DFT results

We ran GGA-PBEsol on MgZnNF (P-6m2) (ε_biax = -3% in the (0001) plane, all other strains zero) and found that its lowest zone-center optical phonon frequency (negative if imaginary) is 135.5 cm-1.
When TiMoN2 (P-6m2) (at p = 6 GPa) is calculated with GGA-PBEsol, the lowest zone-center optical phonon frequency (negative if imaginary) is 254.2 cm-1.
We ran LDA on hafnium disulfide (P-3m1) (lattice parameters set to PtS2 values) and found that its lowest zone-center optical phonon frequency (negative if imaginary) is 237.8 cm-1.
When Zr3GeO8 (Pmmm) is calculated with GGA-PBE, the lowest zone-center optical phonon frequency (negative if imaginary) is 66.96 cm-1.
We ran MACE-MPA-0 (machine-learned potential) on Ti2Sn3O10 (P-42_1m) and found that its lowest zone-center optical phonon frequency (negative if imaginary) is -100.8 cm-1.
We ran GFN1-xTB (tight binding) on SiGe9 (Imm2) and found that its lowest zone-center optical phonon frequency (negative if imaginary) is 55.67 cm-1.
We ran SevenNet-0 (machine-learned potential) on Nb3VO8 (Cmmm) (remark: not the ground state) and found that its lowest zone-center optical phonon frequency (negative if imaginary) is 12.32 cm-1.
We ran PET-OMat-S (machine-learned potential) on RuSbAs (Pmn2_1) and found that its lowest zone-center optical phonon frequency (negative if imaginary) is 94.99 cm-1.
We ran MACE-MPA-0 (machine-learned potential) on Ti2SnO6 (C222) and found that its lowest zone-center optical phonon frequency (negative if imaginary) is -58.25 cm-1.
We ran GGA-PBEsol on WC-type MoN (P-6m2) (+2% uniaxial strain along [1-100]) and found that its lowest zone-center optical phonon frequency (negative if imaginary) is 487.0 cm-1.
We ran GGA-PBEsol on ordered Ta0.5Nb0.5P (Imm2) and found that its lowest zone-center optical phonon frequency (negative if imaginary) is 163.7 cm-1.
When Hf3InN4 (Pm-3m) is calculated with MACE-MPA-0 (machine-learned potential), the lowest zone-center optical phonon frequency (negative if imaginary) is 87.01 cm-1.
When CoRuSn4 (P4/mmm) is calculated with RPBE, the lowest zone-center optical phonon frequency (negative if imaginary) is 74.10 cm-1.
We ran rev-vdW-DF2 on boron arsenide (P6_3/mmc) ((0001) in-plane biaxial strain of -3%) and found that its lowest zone-center optical phonon frequency (negative if imaginary) is -60.85 cm-1.
When CsKClI (R3m) is calculated with PET-MAD-S 1.6 (machine-learned potential), the lowest zone-center optical phonon frequency (negative if imaginary) is 55.78 cm-1.
We ran GGA-PBEsol on MgGa2GeN4 (I-4) (ε_biax = +1.5% in the (001) plane, all other strains zero) and found that its lowest zone-center optical phonon frequency (negative if imaginary) is 198.7 cm-1.
When Ca2SnO4 (Pbam) (-1.5% uniaxial strain along [001], other dimensions held) is calculated with GGA-PBE, the lowest zone-center optical phonon frequency (negative if imaginary) is 101.1 cm-1.
When Ti (P6/mmm) (+1% uniaxial strain along [11-20]) is calculated with GFN1-xTB (tight binding), the lowest zone-center optical phonon frequency (negative if imaginary) is -43.05 cm-1.
When ordered HgS0.5Se0.5 (P-4m2) is calculated with r²SCAN, the lowest zone-center optical phonon frequency (negative if imaginary) is 14.20 cm-1.
We ran PET-OMat-S (machine-learned potential) on CoPd3Si4 (Pm) and found that its lowest zone-center optical phonon frequency (negative if imaginary) is 97.79 cm-1.
We ran GGA-PBE on GaAlNP (R3m) and found that its lowest zone-center optical phonon frequency (negative if imaginary) is 117.5 cm-1.
When ordered GaTe0.5Se0.5 (R3m) is calculated with LDA, the lowest zone-center optical phonon frequency (negative if imaginary) is 50.62 cm-1.
When InGaS3 (R3c) (+3% biaxial strain in the (0001) plane, other dimensions held) is calculated with SevenNet-l3i5+D3(BJ) (machine-learned potential), the lowest zone-center optical phonon frequency (negative if imaginary) is 33.22 cm-1.
We ran GGA-PBE on platinum disulfide (Fd-3m) (lattice parameters set to SnS2 values) and found that its lowest zone-center optical phonon frequency (negative if imaginary) is 92.93 cm-1.
We ran PET-OMat-S (machine-learned potential) on ZrMo2IrSi4 (Pm) and found that its lowest zone-center optical phonon frequency (negative if imaginary) is 85.64 cm-1.
When LaScAl2O6 (R32) is calculated with MACE-MPA-0 (machine-learned potential), the lowest zone-center optical phonon frequency (negative if imaginary) is -226.9 cm-1.
We ran PET-MAD-S 1.6 (machine-learned potential) on KCo2In9 (P6/mmm) and found that its lowest zone-center optical phonon frequency (negative if imaginary) is 17.38 cm-1.
When WMoSe4 (P-6m2) (+3% biaxial strain in the (0001) plane) is calculated with PET-MAD-S 1.6+D3(BJ) (machine-learned potential), the lowest zone-center optical phonon frequency (negative if imaginary) is 13.67 cm-1.
When ordered PdGe0.5Si0.5 (P4/mmm) is calculated with SevenNet-l3i5 (machine-learned potential) (remark: doubtful: it relaxed to a cell whose proportions differ from the given one's by over 8%), the lowest zone-center optical phonon frequency (negative if imaginary) is -64.30 cm-1.
We ran GGA-PBEsol on Bi2SbS3 (P-3m1) and found that its lowest zone-center optical phonon frequency (negative if imaginary) is 55.90 cm-1.
We ran GGA-PBEsol on β-silicon nitride (P6_3/m) (initialized in the P63 phase) and found that its lowest zone-center optical phonon frequency (negative if imaginary) is 174.3 cm-1, its average electronic part of the relative permittivity is 4.307, its directionally averaged long-wavelength refractive index is 2.075 and its birefringence (ne − no) is 0.019. Experiment gives it an electronic permittivity of 4 and a refractive index of 2.05 (β, at 589 nm, least principal value).
We ran LDA on NiSn (Pnma) and found that its lowest zone-center optical phonon frequency (negative if imaginary) is 79.46 cm-1.